DFT results

We ran LDA on 2H-tungsten diselenide (space group No. 194) (under biaxial strain of +1% in the (0001) plane) and found that its min. optical phonon freq. at Γ (imag. as negative) is 24.26 cm^-1, its average high-frequency dielectric constant is 12.98 and its mean long-wavelength refractive index is 3.603. In experiments on unstrained WSe2 (P63/mmc), the refractive index is 4.5 (at 589 nm, only one index listed).

When Fe2 Mn3 Ni3 (space group No. 115) (lattice parameters set to Fe2Pt3Ni3 values) is calculated with PBE, the average nearest-neighbour interatomic distance is 2.614 angstrom and the Mn-site bond length averaged over the 12 nearest neighbours is 2.662 angstrom.

When KYS2 (space group R-3m) (+3% biaxial strain in the (0001) plane, other dimensions held) is calculated with PBE (remark: without LO-TO splitting), the highest-frequency Γ mode without LO–TO splitting is 247 cm^-1.

When SnHfN2 (space group Ima2) is calculated with PET-OMAD-S (machine-learned potential), the E_f is -0.84 eV/atom.

When Pt2 Te6 W1 (space group No. 12) is calculated with PBEsol, the W-site bond length averaged over the 6 nearest neighbours is 2.724 angstrom.

When a sheet of SnGeSeTe (+1.6% uniaxial strain in its plane, at right angles to a shortest lattice vector) is calculated with LDA, the strain-induced change in total energy is 0.610 meV/atom and the in-plane uniaxial stress (+ tensile, − compressive) is 0.290 N/m.

We ran PBEsol on Ba2 Ga1 S5 Y1 (space group No. 36) (under biaxial strain of -0.5% in the (010) plane) and found that its strain-induced change in total energy is 0.308 meV/atom and its avg. in-plane stress (+ = tension) is -0.375 GPa.

When InGaO3 (space group Cm) (-2.4% biaxial strain in the (010) plane) is calculated with HSE06+D4, the calculated band gap is 3.23 eV. When unstrained InGaO3 (β-Ga2O3 type, C2/m) is measured, the band gap is 3.3 eV (approximate).

We ran PET-OMAD-S (machine-learned potential) on rock-salt scandium nitride (sheared by +2.25% between the [001] and [110] axes) (remark: without LO-TO splitting) and found that its highest-frequency Γ mode without LO–TO splitting is 348 cm^-1. As measured, ScN (Fm-3m) has a highest zone-centre phonon of 340.7 cm⁻¹ (film, spectroscopic ellipsometry).

When a sheet of MnBiInTe4 is calculated with RPBE, the net magnetization is 0.71 Bohr magnetons per atom.

When H4 Nb2 Zr1 (space group No. 88) is calculated with PBEsol (remark: doubtful: it includes the strain energy of another functional's geometry), the E_f is -0.48 eV/atom.

We ran r2SCAN on B1 N3 Sc1 Y1 (space group No. 12) (remark: doubtful) and found that its me* is 0.30 m_0.

We ran PBEsol on Ge5 N8 Si1 (space group No. 82) and found that its lattice parameter a is 6.770 angstrom, its c-axis lattice parameter is 6.712 angstrom, its ρ is 5.434 g/cc and its average nearest-neighbour interatomic distance is 1.806 angstrom.

We ran LDA on 3R-MoSe2 (space group R3m) (+1% biaxial strain in the (0001) plane) and found that its strain-induced change in total energy is 2.694 meV/atom and its avg. in-plane stress (+ = tension) is 2.177 GPa.

We ran PET-OMat-S (machine-learned potential) on Co2 Fe1 Ni1 (space group No. 12) (+1.5% strain applied along the [010] axis) and found that its mean atomic volume is 11.1 Å^3/atom.

When inverse spinel magnesium gallate (space group No. 74) is calculated with PBEsol+D3 (remark: doubtful: it includes the strain energy of another functional's geometry), the total-energy difference E − E_Fd-3m is 10.97 meV/atom.